Simulation summary

Q: What does DFT (PBEsol) give for Cs2PtF5 (#123)?
A: The refractive index at 193 nm is 2.520 and the 193 nm extinction coefficient is 0.460.

Task: estimate the DFT (r2SCAN) result for Cs3InF6 (#139) (remark: doubtful: two programs disagree under PBEsol).
Answer: refractive index at 193 nm 1.733

Q: What does DFT (r2SCAN) give for NiPt3Si8 (#221) ((110) plane strained biaxially by -1.2%) (remark: doubtful: two programs disagree under PBEsol)?
A: The refractive index at 193 nm is 2.097.

Q: What does hybrid DFT (HSE06) give for AuBiO2 (P63/mmc) (remark: doubtful: differences from other cells or methods may come from unequal k-meshes, smearings or other settings)?
A: The refractive index at 193 nm is 2.375 and the 193 nm extinction coefficient is 1.582.

Task: estimate the DFT (PBEsol) result for ordered PbZr0.5Ti0.5O3 (#123).
Answer: refractive index at 193 nm 2.266, 193 nm extinction coefficient 2.023 and zero-frequency electronic refractive index (directional average) 2.759
When PbZr0.5Ti0.5O3 (alloy, P4mm) is measured, the refractive index is 2.54 (film, ellipsometry at 633 nm).

Task: estimate the DFT (r2SCAN) result for Ag6ZnGa (#187) (at a pressure of 9 GPa) (remark: doubtful: two programs disagree under PBEsol).
Answer: refractive index at 193 nm 1.123

Task: estimate the r2SCAN+D3(BJ) result for In3B3N4As2 (#38).
Answer: refractive index at 193 nm 1.651 and 193 nm extinction coefficient 1.617

Q: What does DFT (PBEsol) give for Rb2KCu3As2 (#166)?
A: The refractive index at 193 nm is 1.262, the 193 nm extinction coefficient is 1.528 and the zero-frequency electronic refractive index (directional average) is 2.722.